{"formula": "NaO3", "sg": "P21", "xc": "GGA-PBEsol", "minimum optical phonon frequency ω_min at the Γ point (imaginary modes negative) [cm^-1]": 72.01}
{"formula": "Cs2Ag2HfSe3S", "sg": "P1, triclinic", "xc": "OFR2", "atomic volume [Å³/atom]": 30.1}
{"formula": "KTlPdCl3Br", "sg": "Pm, monoclinic", "xc": "r²SCAN", "ΔE_f [eV/atom]": -1.28}
{"formula": "CePdBi", "sg": "P63/mmc", "case": "on the lattice of CePdSb", "xc": "GGA-PBEsol", "mean NN distance [angstrom]": 2.843, "average nearest-neighbor distance at the 3-coordinate Bi site [angstrom]": 2.630}
{"formula": "CuAg2C3N3Se2S", "sg": "Cm, monoclinic", "xc": "LDA", "atomic volume [Å³/atom]": 20.6}
{"formula": "MgIr3", "sg": "Imm2, orthorhombic", "case": "under biaxial strain of -0.75% in the (001) plane", "xc": "r²SCAN", "a [angstrom]": 2.728, "b lattice parameter [angstrom]": 8.736, "c lattice constant [angstrom]": 4.785, "calculated density [g/cm3]": 17.50, "mean NN distance [angstrom]": 2.654, "distance from magnesium to the closest atom in its first coordination shell [angstrom]": 2.645}
{"formula": "Ca3Sb2S4Te2", "sg": "R-3m, rhombohedral", "xc": "PET-MAD-S 1.6 (machine-learned potential)", "remark": "doubtful: it includes the strain energy of another functional's geometry", "ΔE_f [eV/atom]": -1.41}
{"formula": "Ta2Ag", "sg": "P4/nmm, tetragonal", "xc": "HSE", "calculated electronic band gap [eV]": 0.00}
{"formula": "Ta4C2PS", "sg": "P-6m2, hexagonal", "xc": "SevenNet-l3i5 (machine-learned potential)", "ΔE_f [eV/atom]": -0.76}
{"formula": "TiSiO4", "sg": "Pnc2", "xc": "PET-MAD-S 1.6+D3(BJ) (machine-learned potential)", "minimum optical phonon frequency ω_min at the Γ point (imaginary modes negative) [cm^-1]": 181.6, "mean κ_lat (T = 300 K) [W/(m·K)]": 10.86, "direction-averaged lattice contribution to the thermal conductivity at 300 K with every element isotopically pure [W/(m·K)]": 10.92}
{"formula": "ScRh3C", "sg": "Pm-3m, cubic", "xc": "LDA", "atomic volume [Å³/atom]": 13.0}
{"formula": "GdCuMnGe2", "sg": "I-4m2, tetragonal", "xc": "MVS", "electronic density of states near the Fermi level (within about 0.2 eV) [states/eV per atom]": 0.383, "spin polarization near the Fermi level [%]": -41.44, "maximum site-projected spin moment [μ_B]": 6.837}
{"formula": "LaCuGa2", "sg": "R-3m, rhombohedral", "case": "same cell size and shape as LaAuGa2", "xc": "HSE", "electronic density of states near the Fermi level (within about 0.2 eV) [states/eV per atom]": 0.378, "mean carrier speed at the Fermi energy [10⁵ m/s]": 6.429}
{"formula": "ZnGeN2", "sg": "R-3m", "case": "-1% biaxial strain in the (10-10) plane", "xc": "SevenNet-l3i5 (machine-learned potential)", "total energy per atom referenced to zero strain [meV per atom]": 2.228, "average in-plane stress (tensile positive) [GPa]": -3.589}
{"formula": "HfTaGa", "sg": "P4/nmm, tetragonal", "xc": "SevenNet-l3i5 (machine-learned potential)", "remark": "without LO-TO splitting", "highest optical phonon frequency at Γ [cm^-1]": 216}
{"formula": "Ru2O3", "sg": "C2/c, monoclinic", "xc": "SevenNet-l3i5 (machine-learned potential)", "ΔE_f [eV/atom]": -0.76}
{"formula": "Pd5PtAg2", "sg": "P2/m, monoclinic", "xc": "r²SCAN", "mean separation ⟨d⟩ between platinum and its 12 closest neighbors [angstrom]": 2.782, "mean separation ⟨d⟩ between palladium and its 12 closest neighbors [angstrom]": 2.793}
{"formula": "BaCdAsH", "sg": "P4/nmm, tetragonal", "xc": "PET-MAD-S 1.6 (machine-learned potential)", "C44 [GPa]": 27.10, "Poisson's ratio from the Hill-averaged bulk and shear moduli": 0.226, "longitudinal sound velocity v_l (polycrystalline) [km/s]": 3.480, "polycrystalline transverse sound velocity [km/s]": 2.070, "θ_D from elastic constants [K]": 238.8}
{"formula": "AuCu3Zn4", "sg": "P4/mmm", "xc": "HSE", "calculated electronic band gap [eV]": 0.00}
{"formula": "LaScCuSi2", "sg": "I-4m2, tetragonal", "xc": "HSE12s+SOC", "calculated electronic band gap [eV]": 0.00}
{"formula": "rock-salt ZrN", "sg": "Fm-3m", "case": "-0.8% biaxial strain in the (110) plane", "xc": "r²SCAN", "electronic density of states near the Fermi level (within about 0.2 eV) [states/eV per atom]": 0.320, "mean carrier speed at the Fermi energy [10⁵ m/s]": 10.48, "polarization-averaged intraband plasma energy [eV]": 8.946, "⟨ρλ⟩ (orientational average) [10⁻¹⁶ Ω m²]": 6.670, "total energy per atom referenced to zero strain [meV per atom]": 2.333, "average in-plane stress (tensile positive) [GPa]": -4.033, "experiment": "ZrN (Fm-3m): plasma energy = 8.08 eV (film, Drude-Lorentz fit to a published dielectric function)"}
{"formula": "Ba2AgP", "sg": "R3m", "xc": "LDA", "calculated electronic band gap [eV]": 0.72}
{"formula": "BaTl2Te4", "sg": "P4/nbm, tetragonal", "xc": "GGA-PBEsol", "atomic volume [Å³/atom]": 36.5}
{"formula": "ZrMoSe2Te2", "sg": "P2/m", "xc": "rVV10", "net magnetic moment μ [μ_B/atom]": 0.08}
{"formula": "CsAlTe2", "sg": "I4/mcm, tetragonal", "xc": "PET-MAD-S 1.6 (machine-learned potential)", "C44 [GPa]": 9.75, "Poisson's ratio from the Hill-averaged bulk and shear moduli": 0.256, "longitudinal sound velocity v_l (polycrystalline) [km/s]": 2.704, "polycrystalline transverse sound velocity [km/s]": 1.549, "θ_D from elastic constants [K]": 152.9}
{"formula": "Ca3N2", "sg": "C2/m, monoclinic", "xc": "r²SCAN", "remark": "without LO-TO splitting", "highest optical phonon frequency at Γ [cm^-1]": 542}
{"formula": "4H-SiC", "sg": "P63mc, hexagonal", "case": "under biaxial strain of +3% in the (10-10) plane", "xc": "r²SCAN", "atomic volume [Å³/atom]": 10.9, "experiment": "unstrained SiC (24-layer polytype, R3m): volume = 10.37 Å³/atom (diffraction)"}
{"formula": "Al3Ga2PAs4", "sg": "Imm2, orthorhombic", "case": "at 1 GPa", "xc": "HSE", "distance from phosphorus to the furthest atom in its first coordination sphere [angstrom]": 2.391, "relative volume variation [%]": -1.253}
{"formula": "CaY2TiO6", "sg": "R3, rhombohedral", "case": "same cell size and shape as CaIn2TiO6", "xc": "AM05", "calculated minimum direct band gap [eV]": 3.702}
{"formula": "IrCuPt4", "sg": "I422, tetragonal", "xc": "r²SCAN", "ΔE_f [eV/atom]": 0.25}
{"formula": "Ba4SeTe3", "sg": "Cmmm, orthorhombic", "case": "under biaxial strain of -1.6% in the (001) plane", "xc": "GGA-PBEsol", "remark": "without LO-TO splitting", "highest optical phonon frequency at Γ [cm^-1]": 125}
{"formula": "Pd3FeCu2", "sg": "P4/mmm, tetragonal", "xc": "HSE", "minimum optical phonon frequency ω_min at the Γ point (imaginary modes negative) [cm^-1]": 99.83}